Computed values

When LaSb3O8 in Cm is calculated with MACE-MPA-0 (machine-learned potential), the E_f is -2.0 eV/atom.

We ran DFT (PBEsol) on Cd3Mg in R-3m, no. 166 and found that its cell volume per atom is 21 Å3/atom. Experimentally, Cd3Mg (P63/mmc) has a volume of 21.22 Å³/atom (diffraction).